First-principles data

| Formula | Symmetry | System | Functional | Remark | net spin moment [μ_B/atom] | experimental value |
|---|---|---|---|---|---|---|
| LiFeF4 | Cmmm | +1.6% uniaxial strain along [100], other dimensions held | HSE06 | - | 0.00 | - |
| Heusler VCo<sub>2</sub>Al | - | - | AM05 | - | 0.50 | net moment 0.487 μB/atom |
| ordered PrCuGe<sub>0.5</sub>Sn<sub>0.5</sub> | P-6m2, #187 | - | LDA | - | 0.69 | - |
| Co<sub>4</sub>CuAgAl<sub>2</sub> | Cmmm, #65 | biaxially strained by +4.5% in the (001) plane | r²SCAN | - | 0.79 | - |
| ZrNb2ReS8 | P3m1 | (0001) in-plane biaxial strain of +1.6%, no out-of-plane cell relaxation | rVV10 | doubtful | 0.09 | - |
| HfCo3 | Pm-3m | - | r²SCAN | - | 0.71 | HfCo3 (C15, Fd-3m): saturation moment per atom 0.09 μB |
| MoCu<sub>2</sub>Ni | P4/mmm, #123 | keeping the MoRu<sub>2</sub>Ni lattice | HSE12s | - | 1.00 | - |
| SmYO<sub>2</sub>Br<sub>2</sub> | Imma, #74 | - | r²SCAN+D3(BJ) | - | 0.83 | - |
| Fe<sub>2</sub>As<sub>2</sub>O<sub>7</sub> | C2/m, #12 | - | rMS-RPBEl | - | 0.73 | - |
| rhombohedral BiFeO<sub>3</sub> | - | under uniaxial strain of -1.5% in the [0001] direction | GGA-PBEsol | - | 0.00 | BiFeO3 (perovskite): saturation moment per atom 0.01 μB (in a saturating field, 5 K, weak ferromagnetism of canted antiferromagnet, epitaxial film, SQUID magnetometry) |
| CoPt<sub>8</sub> | I4/mmm, #139 | - | LDA | - | 0.42 | - |
| FePb<sub>2</sub> | P4<sub>2</sub>/mnm, #136 | - | HLE17 | not the ground state | 0.90 | - |